First-principles data

TaNbW2 in Fm-3m was studied in DFT-r2SCAN, where its lattice parameter a equals 6.454 Å, its density ρ equals 15.85 g/cm3 and its average nearest-neighbour interatomic distance equals 2.794 Å.
Within HSE12, MgZrIrCo in F-43m (+3% biaxial strain in the (110) plane, other dimensions held) (remark: without LO-TO splitting) is found to have a maximum zone-center phonon frequency (no LO-TO splitting) of 306 1/cm.
RhCu<sub>7</sub> in P4/mmm, #123 was studied in r²SCAN+SOC, where its volume equals 11.8 Å³/atom.
Within HISS, Sr<sub>5</sub>MgSe<sub>4</sub>S<sub>2</sub> in C2/m, #12 (remark: doubtful: it includes the strain energy of another functional's geometry) is found to have an excess enthalpy over a mechanical mixture of C2/m Sr<sub>5</sub>MgS<sub>6</sub> and C2/m Sr<sub>5</sub>MgSe<sub>6</sub> of 7.515 meV atom⁻¹.
Mg<sub>2</sub>InNbO<sub>6</sub> in R3, #146 (using the Mg<sub>2</sub>LaNbO<sub>6</sub> cell parameters) was studied in DFT-PBEsol, where its calculated E<sub>g</sub> equals 3.23 eV.
VSe2 in P63mc was studied in BEEF-vdW, where its E<sub>f</sub> equals -0.66 eV atom⁻¹.
Within vdW-DF-cx, CaCd2Zn2Te5 in R3m (-0.75% uniaxial strain along [0001]) is found to have a calculated min. direct gap of 0.828 eV.
Within WC, barium trisulfide in Aea2, #41 is found to have a volume of 27.3 Å³/atom. In experiments on BaS3 (P21212), the volume is 24.16 Å³/atom (diffraction).
Within DFT-r2SCAN, delafossite palladium cobaltate (remark: doubtful: two programs disagree under PBEsol) is found to have a free-carrier plasma energy in the c direction of 0.264 eV and a ρ × λ parallel to the c axis of 4689 10⁻¹⁶ Ω m². As measured, it has a plasma energy of 0.285 eV (single crystal, along c, 295 K, polarized reflectance).
Within PET-OMat-S (machine-learned potential), BaZn2Si2 in P-3m1 is found to have a minimum optical phonon frequency ω<sub>min</sub> at the Γ point (imaginary modes negative) of 43.93 1/cm.
Within r²SCAN+D3(BJ), SnPt<sub>3</sub>Se<sub>8</sub> in C2/m, #12 (remark: without LO-TO splitting) is found to have a maximum zone-center phonon frequency (no LO-TO splitting) of 236 1/cm.
Within DFT-PBEsol, PbSnSSe in R3m, #160 (+1.6% strain along the [1-100] axis, no transverse cell relaxation) is found to have a calculated E<sub>g</sub> of 0.00 eV.
Within DFT-r2SCAN, CoMn<sub>8</sub> in I4/mmm, #139 (remark: not the ground state; doubtful) is found to have a calculated E<sub>g</sub> of 0.00 eV.
Within HSEsol, In<sub>2</sub>GaTe<sub>2</sub>Se in P-3m1, #164 (under biaxial strain of +3% in the (11-20) plane, other dimensions fixed) is found to have a calculated E<sub>g</sub> of 0.00 eV.
Within mBEEF, KIrSe<sub>2</sub> in R3m, #160 is found to have an electron band mass of 0.38 m_0.
Sc2In2AlN5 in R3m was studied in r²SCAN+D3(BJ)-ATM, where its E<sub>f</sub> equals -1.10 eV atom⁻¹.